| compound | space group | system | method | result | experiment |
|---|---|---|---|---|---|
| B1 ScSb | - | - | DFT-PBEsol | N(E) within ~0.4 eV of EF 0.219 states/eV per atom; modulus of rigidity (Hill average) 37.67 GPa; isotropic Young's modulus in the Voigt–Reuss–Hill (VRH) scheme 96.19 GPa; elastic tensor component C11 167.9 GPa; elastic tensor component C12 23.82 GPa; elastic tensor component C44 23.65 GPa | - |
| orthorhombic PtIrSr2N2 | Pmmm | - | DFT-HSE06 | N(E) within ~0.4 eV of EF 0.234 states/eV per atom | - |
| hexagonal Ru6ScP4 | P-6m2 | - | MS-B86bl | N(E) within ~0.4 eV of EF 0.432 states/eV per atom | - |
| η-Mn3N2 | I4/mmm | uniaxial [001] strain of -2.4% | DFT-HSE06 | N(E) within ~0.4 eV of EF 0.151 states/eV per atom; largest single-site spin moment (m_max) 3.880 μ_B; strain energy Es 7.333 meV per atom; tension-positive uniaxial stress -8.744 GPa | unstrained Mn3N2 (I4/mmm): ordered moment = 3.4 μB (for Mn, 11 K, neutron powder diffraction) |